When δ-SnAu (under biaxial strain of -2.4% in the (0001) plane) is calculated with PBEsol, the density of states within about 0.2 eV of the Fermi level is 0.336 states/eV per atom, the mean Fermi velocity is 11.36 10⁵ m/s and the mean in-plane stress, positive in tension is -3.903 GPa.
We ran PBEsol on Al₂BAs₃ (P3m1, No. 156) (under uniaxial strain of -1% in the [0001] direction) and found that its theoretical band gap is 0.4 eV.
We ran HSE06 on rock-salt ScN (Fm3̄m, No. 225) (under biaxial strain of -1.5% in the (110) plane) and found that its lowest optical phonon at the zone centre (negative if imaginary) is 314.1 cm⁻¹.
We ran PBEsol on MgCa₂NP (P4/mmm, No. 123) and found that its volume is 18 Å³/atom.
We ran r2SCAN on CaAsO₂Cl (P2₁/m, No. 11) and found that its mean distance from the As site to its 4 nearest neighbours is 1.958 Å.
We ran PBEsol on SiO₂ (P2₁, No. 4) (pressure: 8 GPa) and found that its volume is 12 Å³/atom. Experiment gives SiO2 (P3121) at ambient pressure a volume of 12.56 Å³/atom (diffraction).
We ran HSE03 on CeNaS₂ (R3̄m, No. 166) and found that its magnetic moment is 0.2 μB/atom.
When CuLaSe₂ (R3̄m, No. 166) is calculated with PET-MAD-S 1.6 (machine-learned potential), the lowest optical phonon at the zone centre (negative if imaginary) is 46.32 cm⁻¹.
When MgZnGe2As4 (I-4) is calculated with rev-vdW-DF2, the volume is 24 Å³/atom.
When Sr3AlO (Pm-3m) (on the lattice of Sr3InO) is calculated with r2SCAN, the density of states within about 0.2 eV of the Fermi level is 0.879 states/eV per atom.
When niggliite (SnPt) (under biaxial strain of -0.8% in the (112̄0) plane) is calculated with r2SCAN, the lattice constant a is 4.121 Å, the lattice constant c is 5.434 Å, the density is 12.93 g/cm³, the mean distance to the nearest neighbour is 2.732 Å, the shortest distance from Sn to its first shell of neighbours is 2.747 Å and the longest distance from Sn to its first shell of neighbours is 2.750 Å. When unstrained SnPt (NiAs type (B8), P63/mmc) is measured, a = 4.11, c = 5.44 Å. When unstrained SnPt (niggliite, nickeline group, P63/mmc) is measured, the density is 13.18 g/cm³.
When GaNiTa (P6̄m2, No. 187) is calculated with r2SCAN, the density of states within about 0.2 eV of the Fermi level is 0.727 states/eV per atom and the mean Fermi velocity is 2.943 10⁵ m/s.
We ran LDA on Li₂KRbSe₂ (P4mm, No. 99) (under biaxial strain of -3% in the (110) plane) (remark: without LO-TO splitting) and found that its highest zone-center phonon is 386 cm-1.
When Sc₄S₃O₅ (Cm, No. 8) is calculated with r2SCAN, the formation energy is -2.6 eV/atom.
We ran PET-MAD-S 1.6+D3(BJ) (machine-learned potential) on LaSCl (Pnma, No. 62) and found that its mean lattice thermal conductivity at 300 K is 1.898 W/(m K) and its mean lattice thermal conductivity at 300 K with a single isotope of each element is 1.906 W/(m K).
We ran rVV10 on Pt₂SnSe₆ (R3̄, No. 148) (remark: doubtful: it relaxed to a cell whose proportions differ from the given one's by over 8%) and found that its density of states within about 0.4 eV of the Fermi level is 0.193 states/eV per atom, its shear modulus (Hill average) is 24.02 GPa, its Young's modulus (Hill average) is 60.53 GPa, its elastic constant C11 is 133.2 GPa, its elastic constant C12 is 38.99 GPa and its elastic constant C13 is 29.96 GPa.